Calculated properties

phonons alone in r2SCAN, at 300 K run on Ti2B2C (R-3m, no. 166), spin-orbit: if heavy finished: phonon contribution to the electrical resistivity at 300 K = 6.62 μΩ cm, electronic mean free path ℓ at T = 300 K from r²SCAN, with any spin–orbit coupling correction included = 39.8 nm
DFT-r2SCAN run on ZnBe2Te3 (Cmc2_1, no. 36), temperature: 300 finished: κ_L along c at 300 K (r2SCAN-BTE) = 19.43 W/m-K, κ_L(isotopically pure)/κ_L(natural) − 1 (r2SCAN, 300 K) = 8.2 %
DFT-r2SCAN run on Al2SeO6 (Pnnm, no. 58) finished: ρ_calc = 4.49 g/cm^3, E_hull (compound itself excluded from the hull) = 38 meV atom⁻¹, E_coh per atom = 5.05 eV/atom
r2SCAN+U run on FeV2O6 (C2/c, no. 15) finished: largest atomic magnetic moment = 3.42 Bohr magnetons, volume magnetization μ_0M = 0.00 T, energy of the lowest non-ferromagnetic order relative to the ferromagnetic state = -1 meV per magnetic atom
DFT-r2SCAN run on MgHfAlB6 (P6mm, no. 183) finished: line resistivity at 8 nm linewidth and 300 K (square cross-section, r2SCAN) = 26.5 μΩ cm
optB86b-vdW run on KSi2 (P-3m1) finished: mean atomic volume = 25.2 A^3/atom
DFT-r2SCAN run on Zr2NH2 (P-3m1, no. 164) finished: mean atomic volume = 10.2 A^3/atom
DFT-r2SCAN run on ZrSn2O6 (Pnnm, no. 58) finished: total magnetic moment per atom = 0.00 μB per atom
DFT-PBEsol run on C40 vanadium disilicide, (10-11) slab finished: work function Φ = 4.70 eV; vs observed: VSi2 (P6222): work function 3.2 eV (298 K)
r2SCAN+rVV10 run on orthorhombic yttrium tungstate finished: calculated bandgap energy = 5.14 eV
AMSET without the carriers' screening of phonons (r2SCAN's bands fitted to HSE06's, with spin-orbit coupling) run on AgAuSiSe3 (Cc, no. 9) finished: polar optical phonon (POP) fraction of intrinsic electron scattering at 600 K = 82 %, thermoelectric power factor (PF) anisotropy ratio, best/worst axis, with electron doping optimised for the best axis (AMSET, T = 600 K) = 2.0, AMSET power factor at 600 K and optimal electron doping along the most favourable axis = 15.2 μW/(cm K²), electrical conductivity at an electron concentration of 10¹⁹ cm⁻³ and 600 K (AMSET) = 24 S/cm, μ_e (n = 10¹⁹ cm⁻³, 600 K, AMSET) = 15 cm²/Vs
Boltzmann equation in the hybrid HSE06 run on GaGe2Si4As (R3m), temperature: 300 finished: mean phonon thermal conductivity at 300 K from Boltzmann transport with the HSE06 hybrid functional = 52.42 W/m-K, smallest principal value of the HSE06 BTE lattice thermal conductivity tensor at 300 K = 36.12 W/m-K, ratio of maximum to minimum directional lattice thermal conductivity at 300 K from the Boltzmann transport equation with HSE06 = 1.68, mean relative phonon linewidth at 300 K (BTE, HSE06) = 0.28 %, relative coherence contribution to the lattice thermal conductivity at 300 K (BTE, HSE06) = 0.39 %
DFT-r2SCAN run on Cs2RbCuSiTe4 (Cm) finished: ρ_calc = 4.21 g/cm^3, E_hull (compound itself excluded from the hull) = 31 meV atom⁻¹, E_coh per atom = 2.99 eV/atom
r2SCAN+rVV10 run on hexagonal GST147 (P-3m1, no. 164) finished: modulus of rigidity = 23 GPa, modulus of elasticity = 56 GPa
DFT-r2SCAN run on Na2TiF6 (disodium hexafluorotitanate) (R3, no. 146), (11-26) slab finished: γ_surf = 0.33 J m⁻²
r2SCAN+U run on CrF2 (chromous fluoride) (Pbcn, no. 60) finished: enthalpy of formation = -2.69 eV/atom; vs observed: CrF2 (P21/c): formation enthalpy -2.69 eV/atom (298 K)
r2SCAN+rVV10 run on KVO3 (potassium vanadium trioxide) (Pbcm, no. 57), (120) slab finished: γ_surf = 0.39 J m⁻²
DFT-HSE06 run on RuAsSe (P2_1/c, no. 14) finished: calculated bandgap energy = 1.83 eV
vdW-DF3-opt2 run on BeRe2O8 (beryllium perrhenate) (C2/m, no. 12) finished: enthalpy of formation = -1.85 eV/atom
r2SCAN+U+rVV10 run on CuTeCl5 (P4/n) finished: total magnetic moment per atom = 0.00 μB per atom
DFT-r2SCAN run on SrTaNbO4 (Pmc2_1, no. 26) finished: enthalpy of formation = -2.86 eV/atom
r2SCAN, from the Fermi surface run on ScHfCu (I4mm, no. 107) finished: average plasma frequency = 3.46 eV
revTPSS run on KAg2PS4 (I-42m, no. 121) finished: calculated bandgap energy = 1.23 eV; vs observed: band gap 2.92 eV (powder, optical absorption edge)
DFT-r2SCAN run on CdAlSiAs3 (P2_1, no. 4), (001) slab finished: γ_surf = 0.58 J m⁻²